Computed values

compound; symmetry; system; method; remark; result; experiment
SrRh4As2; P42/mnm; -; DFT (r2SCAN); -; "crystallographic density Dx 9.19 g/cc; ΔE vs. competing phases 18 meV atom⁻¹; cohesive energy of the solid 4.84 eV/atom; DOS at the Fermi level 0.56 per eV per atom"; -
Fe7Ni3(30-1); C2/m; -; DFT (r2SCAN); -; γ_surf 2.31 J/m2; -
RhSiTe; Pbca; -; hybrid DFT (HSE06); -; "theoretical Eg (direct) 0.89 eV; theoretical band gap with SOC 0.64 eV"; -
Ho3CoSi2; Pnma; -; DFT (r2SCAN); 4f moments left out; "largest site-resolved magnetic moment 0.88 μ_B; magnetic polarization J 0.01 T; absolute spin polarisation at the Fermi level 55 %; energy by which FM order is favored over the best competing order 12 meV per magnetic atom"; -
V6IrAl; Pm-3; -; r2SCAN, from the Fermi surface; -; average plasma frequency 3.00 eV; -
Sr3Sn5; Cmcm; -; DFT (r2SCAN); -; average volume per atom 31.8 Å3/atom; volume 30.90 Å³/atom (diffraction)
SrIrIn2; Cmcm; neutral In vacancy; DFT (r2SCAN); -; net moment change per monovacancy (ΔM_vac) 0.00 μ_B; -
BaPt3Ga5; Cmcm; -; r2SCAN, harmonic; -; "min. optical phonon freq. at Γ (DFT-r2SCAN, neg. if imag.) 24 1/cm; ω_max(Γ) (r2SCAN, no LO-TO splitting) 265 1/cm; softest cell-doubling zone-boundary phonon in r2SCAN (imaginary frequencies given as negative) -34 1/cm; largest imaginary phonon frequency (r2SCAN, given as negative, 0 if none) -34 1/cm; highest frequency in the r²SCAN phonon dispersion 277 1/cm"; -
Sc5PS4; Immm; -; DFT (r2SCAN); -; average volume per atom 17.9 Å3/atom; -
ZnZrN2; Pna21; (210) surface; DFT (r2SCAN); may be polar; γ_surf 1.72 J/m2; -
Ba3SrRu2O9; C2/c; -; r2SCAN+rVV10; -; average volume per atom 15.3 Å3/atom; -
RbAg3Al2; Cmcm; interstitial O; BEEF-vdW; -; "binding energy of an extra oxygen atom to the host lattice 3.23 eV; excess volume of the cell with one added O atom over the pristine cell 11.1 Å3; ΔM_tot of the cell on adding one O atom 0.00 μ_B"; -